1. SrCaSmBiO6 (space group P-1, #2), (001) slab: r2SCAN+rVV10 (remark: from the mean of two faces 0.8 eV apart; about 1.1 eV more on a face of like energy; 4f levels left out) semilocal electron affinity 2.81 eV, semilocal ionisation energy 5.39 eV
2. Cu32Hg15CrO64 (space group I-4, #82): r2SCAN+U volume 10.9 Å³ per atom
3. Sm4PdO7 (space group P-1, #2): r²SCAN formation energy -3.22 eV per atom
4. PdV2O6 (space group C2/c, #15): r2SCAN+U+rVV10 formation energy -1.87 eV per atom
5. PrPtBi (space group F-43m), (110) surface: r2SCAN+rVV10 work function 3.52 eV
6. SrAs2O6 (space group P-31m, #162): HSE calculated least direct gap 5.99 eV, density 4.96 g/cm³, energy above competing phases -80 meV/atom
7. SrTaO2N (space group P4/mmm): HSE calculated least direct gap 1.62 eV, calculated band gap with spin-orbit coupling 1.50 eV [experimental value: SrTaO2N (perovskite, I4/mcm): optical gap 2.1 eV (powder, 298 K, diffuse reflectance onset); SrTaO2N (tetragonal perovskite, I4/mcm): band gap 2.1 eV (powder, diffuse reflectance)]
8. Cd3BeS4 (space group I-42m, #121): the study of doping limits (r2SCAN+rVV10, against HSE06's band edges) n-type doping limit below the conduction-band bottom -0.28 eV, p-type doping limit above the valence-band top 0.00 eV